SnGeBi2Se5 in R3m by rVV10 => min. optical phonon freq. at Γ (imag. as negative) 22.33 cm-1
Ta2Ni4Al3Ga3 in I4/mmm, on the lattice of V2Ni4Al3Ga3 by DFT-r2SCAN => mean nearest-neighbor separation 2.485 Å, mean Ta-site bond distance (CN = 12) 2.785 Å
Mg2Al2S2Se3 in P-3m1, uniaxial [1-100] strain of -4.5%, laterally clamped by r2SCAN0 => theoretical band gap 2.92 eV
IrCuAl2 in Cmme by DFT-r2SCAN => N(E) within ~0.2 eV of EF 0.072 states/eV per atom
Rb3AgI2 in Immm by DFT (LDA) => theoretical band gap 2.14 eV
WS2 in P63mc by rev-vdW-DF2 => min. optical phonon freq. at Γ (imag. as negative) 24.88 cm-1
Ca2LaNbO6 in R3, +2% biaxial strain in the (0001) plane, other dimensions held by DFT-PBEsol => total (electronic + ionic) dielectric constant 25.2 [expt.: unstrained Ca2LaNbO6 (P21/c): static permittivity 23 (ceramic, at microwave frequency)]
Sr3TiAl2O9 in P-3m1, +1% biaxial strain in the (0001) plane, other dimensions held by MACE-MPA-0 (machine-learned potential) (remark: without LO-TO splitting) => highest Γ-point phonon frequency 650 cm-1
InTe in R-3m, (0001) biaxial strain, ε∥ = -2.4%, ε⊥ = 0 by rev-vdW-DF2 (remark: doubtful: two programs disagree under rev-vdW-DF2) => theoretical band gap 0.27 eV [expt.: unstrained InTe (I4/mcm): band gap 0.22 eV (polycrystal, optical absorption)]
AlRhNiZn in Imm2 by DFT-r2SCAN => V/N 12.5 Å3/atom
MnTiF6 in Fm-3m, -2% uniaxial strain along [111] by PBEsol+U => total magnetic moment per atom 0.62 μ_B/atom
ordered Na2Se0.75S0.25 in Pm-3m by PET-OMat-S (machine-learned potential) => aggregate shear-wave velocity VS 2.328 km s⁻¹, Debye temperature (elastic) 260.1 K
ordered Sn0.125Si0.875 in R3m by DFT-r2SCAN (remark: doubtful: the gap is so narrow that the bands may be crossed or inverted) => theoretical minimum direct band gap 0.701 eV
TeO3 in R-3c, +3% [0001] uniaxial strain by OFR2 => strain energy 6.242 meV per atom, stress along the uniaxial loading direction (positive for tension) 5.877 GPa
Ag2HgSnS2Se2 in Fmm2 by PET-OMAD-S (machine-learned potential) => V/N 25.6 Å3/atom
AuCd2InSe4 in Cm by PET-OMat-S (machine-learned potential) (remark: without LO-TO splitting) => highest Γ-point phonon frequency 197 cm-1